Calculations on a sheet of BiSbSeTe<sub>2</sub> with LDA (VWN) yield a computed band gap of 0.65 eV.
Calculations on Cs<sub>3</sub>NbO<sub>8</sub> in I-42m with DFT-r2SCAN (remark: doubtful: it includes the strain energy of another functional's geometry) yield a formation energy of -1.52 eV/atom.
With DFT (LDA), we obtain for TiSi<sub>3</sub>C<sub>4</sub> in P3m1 (remark: doubtful) an average ε<sub>∞</sub> of 10.72 and a zero-frequency electronic refractive index (directional average) of 3.274.
Calculations on Fe2Co4InSb in R-3m with DFT-PBE yield a net magnetic moment μ of 1.42 μB per atom.
Calculations on Ruddlesden-Popper Sr2ZrO4 in I4/mmm with WC yield a volume per atom of 15.3 Å^3/atom.
Calculations on Ga<sub>3</sub>Al<sub>2</sub>As<sub>3</sub>Sb<sub>2</sub> in I-4m2 (ε_[110] = +0.75%, uniaxial) with DFT-PBE yield a mean lateral strain ε<sub>lat</sub> of -0.225 %.
With DFT-PBEsol, we obtain for Pt<sub>4</sub>GeV in P-6m2 (biaxial ε<sub>∥</sub> = +2.4%, (0001) plane) a net magnetic moment μ of 0.22 μB per atom.
Calculations on Cs<sub>2</sub>Se in Pnma with PBE+D3(BJ) yield a relative energy vs. the P63/mmc polymorph of -39.89 meV atom⁻¹.
With Stillinger-Weber (force field), we obtain for Zn5S4Te in R3m (remark: without LO-TO splitting) a highest Γ-point phonon frequency of 453 cm^-1.
Calculations on Nb2Se5 in I4/mmm with SevenNet-l3i5 (machine-learned potential) yield a volume per atom of 42.6 Å^3/atom.
Calculations on a sheet of MoSeTe with DFT-PBE (remark: doubtful) yield an E<sub>vac</sub> − E<sub>VBM</sub> of 5.50 eV.
Calculations on TiVO<sub>4</sub> in Pc with DFT-r2SCAN (remark: doubtful: the average over energy may be far from the value at the Fermi level itself, and can even change the other way) yield an electron spin polarization in an energy window around E<sub>F</sub> of 99.19 %.
With rigid-ion Morse (force field), we obtain for MgZnSiO<sub>4</sub> in Imma (ε_[001] = +2.4%, uniaxial) a volume per atom of 9.6 Å^3/atom.
Calculations on Al<sub>3</sub>AsSb<sub>2</sub> in Imm2 (+2.4% biaxial (001) strain at constant perpendicular cell length) with HSE06@PBE yield a computed band gap of 1.64 eV.
With DFT-PBEsol, we obtain for BAl<sub>7</sub>N<sub>8</sub> in Pm a crystal density of 3.279 g/cc, a mean nearest-neighbour (NN) spacing of 1.808 Å, an a-axis lattice constant of 7.173 Å, a unit-cell parameter b of 3.052 Å, a cell length c of 7.233 Å and a β (conventional cell) of 94.44 degrees.
Calculations on Mo<sub>4</sub>Se<sub>4</sub>TeS<sub>3</sub> in Cm (ε = +3% along [100], all other strain components zero) with GFN1-xTB (tight binding) yield an electron band mass of 0.94 m0.
Calculations on Sc<sub>2</sub>Se<sub>3</sub> in Pnma with DFT-r2SCAN yield a volume per atom of 21.3 Å^3/atom.
With DFT-PBEsol, we obtain for Ru3Al2 in P-6m2 a formation energy of -0.03 eV/atom.
Calculations on Ge<sub>4</sub>Si<sub>3</sub>C<sub>3</sub> in R3m with DFT-r2SCAN (remark: doubtful: it includes the strain energy of another functional's geometry) yield a formation energy of 0.92 eV/atom.
With DFT-PBE, we obtain for Cs<sub>3</sub>La<sub>3</sub>Si<sub>2</sub>I<sub>4</sub> in Cc (biaxial ε<sub>∥</sub> = -0.5%, (001) plane) a strain energy of 0.203 meV atom⁻¹ and a mean in-plane stress σ<sub>∥</sub> (positive = tensile) of -0.143 GPa.
Calculations on CsCl-type NiMn with DFT-PBE yield a DOS within ~0.2 eV of E<sub>F</sub> of 0.760 states/eV per atom, a Fermi velocity averaged over the Fermi surface of 3.256 10⁵ m/s, an electron spin polarization in an energy window around E<sub>F</sub> of -63.24 % and a maximum local spin moment of 3.520 μ_B.
Calculations on Ni<sub>4</sub>SiGe<sub>3</sub> in Pm (biaxial ε<sub>∥</sub> = +3%, (001) plane) with MACE-MPA-0 (machine-learned potential) yield a strain energy of 13.29 meV atom⁻¹ and a mean in-plane stress σ<sub>∥</sub> (positive = tensile) of 5.076 GPa.
As measured, unstrained LaCuS2 (P21/c) has a volume of 20.86 Å³/atom (diffraction). With SevenNet-0 (machine-learned potential), we obtain for LaCuS<sub>2</sub> in P2<sub>1</sub>/c (ε_[010] = -1%, uniaxial) a volume per atom of 20.7 Å^3/atom.
Calculations on Mg<sub>2</sub>HgZnS<sub>4</sub> in Cm with PBE+D3 (remark: doubtful: it includes the strain energy of another functional's geometry) yield a formation energy of -1.02 eV/atom.
Calculations on Mn<sub>2</sub>SeTe in R3m with DFT-PBE (remark: not the ground state) yield a crystal density of 4.533 g/cc, a mean nearest-neighbour (NN) spacing of 2.608 Å, an a-axis lattice constant of 4.331 Å, a cell length c of 21.41 Å and a mean bond length between the Mn site and its 4 nearest neighbours of 2.664 Å.
Calculations on Ba<sub>2</sub>CdB<sub>6</sub>O<sub>12</sub> in R-3 with SevenNet-0 (machine-learned potential) yield a volume per atom of 12.8 Å^3/atom.
With DFT-PBE, we obtain for Ge<sub>4</sub>SSe<sub>7</sub> in C2 (biaxial ε<sub>∥</sub> = +1.5%, (010) plane) a volume per atom of 29.8 Å^3/atom.
Calculations on Pb<sub>2</sub>SnTiO<sub>6</sub> in P2<sub>1</sub>/c (biaxial ε<sub>∥</sub> = +1.5%, (001) plane) with DFT-PBEsol (remark: doubtful) yield an electron band mass of 0.60 m0.
Calculations on W<sub>2</sub>MoReSe<sub>8</sub> in Pm with r²SCAN+rVV10 yield a DOS within ~0.4 eV of E<sub>F</sub> of 0.275 states/eV per atom.
Calculations on Hf<sub>3</sub>VCN<sub>3</sub> in Amm2 (shear strain of +3% between the [010] and [001] directions) with LAK (remark: doubtful) yield a strain energy of 5.418 meV atom⁻¹ and a shear stress component of 4.990 GPa.
With WC, we obtain for TiMoRu<sub>3</sub>Ir<sub>3</sub> in P4mm a DOS within ~0.2 eV of E<sub>F</sub> of 0.829 states/eV per atom.
Calculations on a sheet of HAlO2 (-1.2% uniaxial strain in its plane, at right angles to a shortest lattice vector) with DFT-PBEsol yield a m<sub>h</sub>* (harmonic average over directions) of 0.756 m0, a strain energy of 1.076 meV atom⁻¹ and a uniaxial stress (tension positive) of -2.032 N/m.